DFT results

With revPBE+D3(BJ), we obtain for a silicon-on-gallium substitution (Si(Ga)) in Al7Ga (Cmmm, #65) (on 1 of 4 sublattice sites) (remark: doubtful: it includes the strain energy of another functional's geometry) a substitution energy of 0.21 eV.
With DFT (r2SCAN), we obtain for the (11-20) surface of hexagonal iron telluride (P63/mmc, #194) (4.0 Å thick film) a net moment of 1.63 μB/atom.
With DFT (r2SCAN), we obtain for a neutral tungsten vacancy defect (Vac(W)) in O4TaW (Cmmm, #65) (24-atom simulation cell, with respect to the elemental phases) a defect formation energy of 0.26 eV.
With DFT-PBEsol, we obtain for the (110) surface of HfTiGe2Si2 (F222) (4.3 Å film) a mean distance to the nearest neighbour of 2.571 Å, a distance between the film's outermost nuclei of 2.876 Å and a shortest distance between two atoms of 2.470 Å.
With PBE0@PBE, we obtain for rocksalt silver chloride (Fm-3m, #225) a calculated band gap of 3.14 eV. As measured, AgCl (Fm-3m) has a band gap of 3.25 eV (rock salt, indirect).
With DFT-PBE, we obtain for the (11-20) surface of ferroelectric lithium tantalate (5.2 Å thick film) a calculated band gap of 3.83 eV. When bulk LiTaO3 (R3c) is measured, the band gap is 4.71 eV (UV absorption edge).
With PBE+D3(BJ), we obtain for the (11-20) surface of AlAs2Ga2Sb (P3m1, #156) (6.3 Å thick film) an ionization energy of 4.98 eV.
With DFT-PBEsol, we obtain for a neutral aluminum vacancy defect (Vac(Al)) (site 2 of 3) in Al6GaN8Sc (C2/m, #12) (48-atom simulation cell, with respect to the elemental phases) a defect formation energy of 7.62 eV.
Calculations on GeSi4Sn3 (Pm, #6) with DFT-PBEsol yield a volume of 25.5 Å³/atom.
Calculations on a neutral phosphorus antisite on the aluminum site (P(Al)) (site 3 of 3) in Al3As2GaP2 (Pm, #6) (32-atom simulation cell, with respect to the elemental phases) with PBE+D3 (remark: doubtful: it includes the strain energy of another functional's geometry) yield a defect formation energy of 2.67 eV.
Calculations on the (10-10) surface of GeRuSc (P-62m, #189) (11.9 Å thick film) with DFT-PBEsol (remark: doubtful: it includes the strain energy of another functional's geometry) yield a surface energy of 2.16 J/m2.
Calculations on AlGaIn2O6 (R3, #146) with MACE-MPA-0+D3(BJ) (machine-learned potential) yield a transverse speed of sound in a polycrystal of 3.604 km/s and an elastic Debye temperature of 541.9 K.
With HSE06@PBE, we obtain for the (100) surface of As2Ba2Cd (Cmc21, #36) (4.6 Å thick film) a calculated band gap of 1.55 eV.
With r²SCAN+SOC, we obtain for the (0001) surface of C40 tantalum disilicide (P6222, #180) (13.2 Å thick film) (remark: doubtful: it includes the strain energy of another functional's geometry) a surface energy of 2.51 J/m2.
Calculations on LaY3Al4O12 (Im-3m) with MACE-MPA-0+D3(BJ) (machine-learned potential) yield a volume of 10.2 Å³/atom.
With AM05, we obtain for a mercury-on-indium substitution (Hg(In)) (site 2 of 2) in AlGaIn2N6Sc2 (Pmm2, #25) (on 1 of 4 sublattice sites) (remark: doubtful: it includes the strain energy of another functional's geometry) a substitution energy of 2.11 eV.
With DFT-PBE, we obtain for the (001) surface of baddeleyite-type titanium dioxide (7.5 Å thick film) an ionization energy of 7.64 eV. Experiment gives TiO2 (P42/mnm) an ionisation energy of 7.57 eV (single crystal, (001) face, UPS work function plus XPS valence-band edge).
Calculations on a neutral tungsten vacancy defect (Vac(W)) in 2H-tungsten disulfide (P63/mmc, #194) (24-atom host supercell, W-rich regime) with optB88-vdW (remark: doubtful: it includes the strain energy of another functional's geometry) yield a defect formation energy of 6.02 eV.
With DFT-PBE, we obtain for B20 manganese monosilicide (P213, #198) a volume of 11.5 Å³/atom. In the lab, it shows a volume of 11.82 Å³/atom (diffraction).
Calculations on a sheet of PbSnO2 (P4mm) (3 layers) with HSE06@PBE (remark: doubtful) yield an ionization energy of 6.01 eV.
Calculations on SiGe (Ama2) with SCAN yield a calculated band gap of 0.64 eV. As measured, Si0.5Ge0.5 (alloy, amorphous) has an optical gap of 1.45 eV (film, hydrogenated a-Si,Ge:H, about 50 at.% Ge, glow discharge, Tauc plot).
Calculations on an yttrium-on-barium substitution (Y(Ba)) in barium antimonate (P-31m, #162) (on 1 of 6 sublattice sites) with PET-OMat-S (machine-learned potential) yield a substitution energy of -0.08 eV.
With RPBE, we obtain for a free-standing 2D crystal of S4Se2W3 (Cm, #8) (2 layers thick) (remark: doubtful) an electron affinity of 4.39 eV.
Calculations on the (110) surface of GeO4Si (C2221, #20) (10.2 Å thick film) with DFT (LDA) (remark: doubtful: it includes the strain energy of another functional's geometry) yield a surface energy of 1.09 J/m2.